compound  symmetry  case  theory  remark  result  experiment
Na2CrFeF6  C2/m  -3% biaxial strain in the (001) plane, other dimensions held  PBE  doubtful  density of electronic states g(E) within roughly 0.2 eV on either side of the Fermi level 0.487 states/eV per atom  -
SnHfS$_{4}$  P$\bar{4}$m2  -  LDA  -  V/N 20.5 A^3/atom  -
IrTiSi$_{2}$  Pmn2$_{1}$  -  r2SCAN  -  calculated E$_{g}$ 0.00 eV  -
zinc-blende ZnSe  F-43m  -  GW (G0W0 from PBEsol)  -  calculated lowest direct bandgap 2.058 eV  band gap = 2.67 eV (cubic, 300 K)
ordered PbS$_{0.5}$Se$_{0.5}$  -  2D slab  r2SCAN  -  E$_{vac}$ − E$_{CBM}$ 2.66 eV  -
LuN  Fm-3m  -  PET-OMAD-S (machine-learned potential)  -  compression modulus 154 GPa  -
Al4P3As  Amm2  -  GFN1-xTB (tight binding)  -  compression modulus 70 GPa  -
silicon  -  -  r2SCAN  -  calculated lowest direct bandgap 2.756 eV  smallest direct gap = 3.4 eV (300 K)
ZnMgK$_{2}$H$_{6}$  Fm$\bar{3}$m  constrained to the Rb$_{2}$MgZnH$_{6}$ lattice  PBE  -  calculated lowest direct bandgap 0.811 eV  -
SnZn$_{4}$SiO$_{8}$  I$\bar{4}$  -1% isotropic strain within the (110) plane  PET-OMat-S (machine-learned potential)  without LO-TO splitting  highest Γ-point phonon frequency 837 1/cm  -
V$_{2}$Ti$_{4}$ZrN$_{7}$  R3m  +2% isotropic strain within the (0001) plane  PBE  -  density of electronic states g(E) within roughly 0.4 eV on either side of the Fermi level 0.575 states/eV per atom; average in-plane normal stress (+ tensile, − compressive) 9.165 GPa  -
SnPbO$_{2}$  P4mm  -  rev-vdW-DF2  -  calculated lowest direct bandgap 1.889 eV  -
TiZrHf$_{2}$S$_{8}$  P2/m  -  r2SCAN+rVV10  doubtful  m$_{e}$* 0.77 mₑ  -
Al$_{5}$Ga$_{2}$ScN$_{8}$  P$\bar{4}$2m  -  PET-MAD-S 1.6 (machine-learned potential)  -  E$_{f}$ -1.39 eV/atom  -
Ni$_{4}$MgO$_{5}$  P4/mmm  -  PBE+U  -  total magnetic moment per atom 0.20 μB per atom  -
VInP₂Br₂  Pm, No. 6  -  GW (G0W0 from PBEsol)  -  calculated E$_{g}$ 0.34 eV  -
zuktamrurite (iron diphosphide)  -  -  WC  -  calculated lowest direct bandgap 0.692 eV  -
InCuSTe  I2$_{1}$2$_{1}$2$_{1}$  -  PBE  -  calculated E$_{g}$ 0.00 eV  -
calcite lutetium borate  -  -2% isotropic strain within the (0001) plane  CHGNet 0.3.0 (machine-learned potential)  -  V/N 11.2 A^3/atom  unstrained LuBO3 (R-3c): volume = 11.31 Å³/atom (diffraction)
gallium selenide  -  2D slab  revTPSS  -  VBM depth below vacuum 5.93 eV  -
Al$_{6}$CoRu$_{3}$  P3m1  +1% [1$\bar{1}$00] uniaxial strain, lateral dimensions fixed  SevenNet-l3i5 (machine-learned potential)  -  energy difference ΔE with respect to the unstrained lattice 0.817 meV/atom; applied uniaxial stress (σ > 0 for tension) 1.722 GPa  -
Hg$_{2}$Cd$_{2}$Se$_{3}$Te  Pm  -  Stillinger-Weber (force field)  -  V/N 29.3 A^3/atom  -
NbHfO₄  Cmmm, No. 65  -  LAK  -  calculated E$_{g}$ 0.00 eV  -
aluminum diboride  P6/mmm  -  PBEsol  without LO-TO splitting  highest Γ-point phonon frequency 988 1/cm  highest zone-centre phonon = 980 cm⁻¹ (hexagonal AlB2-type, Raman scattering)
hexagonal close-packed aluminum  -  -1% isotropic strain within the (0001) plane  PET-OMat-S (machine-learned potential)  -  energy difference ΔE with respect to the unstrained lattice 1.476 meV/atom; average in-plane normal stress (+ tensile, − compressive) -1.421 GPa  -
ordered SnSe$_{0.8}$Te$_{0.2}$  I$\bar{4}$m2  -  PBEsol  -  V/N 28.2 A^3/atom  -
scandium oxysulfide  P6$_{3}$/mmc  +0.5% [1$\bar{1}$00] uniaxial strain  HSEsol  -  calculated lowest direct bandgap 3.700 eV  -
cadmium telluride  -  -1.5% isotropic strain within the (001) plane  PET-OMAD-S (machine-learned potential)  -  V/N 33.9 A^3/atom  unstrained CdTe (F-43m): volume = 34.01 Å³/atom (diffraction)
SnIn$_{4}$Ag$_{3}$  Pm  -  MACE-MPA-0 (machine-learned potential)  -  V/N 23.6 A^3/atom  -
Cs2Tl2I3Cl3  R3m  +1% biaxial strain in the (0001) plane  HSE06@PBE  -  calculated E$_{g}$ 1.16 eV  -
CdSiS$_{2}$  P$\bar{6}$m2  -  MACE-MPA-0 (machine-learned potential)  doubtful: it includes the strain energy of another functional's geometry  E$_{f}$ -0.12 eV/atom  -
NiPtCo$_{2}$  Cmmm  -2.25% [001] uniaxial strain  PBEsol  -  density of electronic states g(E) within roughly 0.2 eV on either side of the Fermi level 1.065 states/eV per atom; mean carrier speed at the Fermi energy 3.301 10⁵ m/s; degree of spin polarisation around E$_{F}$ -65.01 %; largest atomic spin magnetic moment 1.679 μ_B; energy difference ΔE with respect to the unstrained lattice 7.757 meV/atom; applied uniaxial stress (σ > 0 for tension) -9.857 GPa  -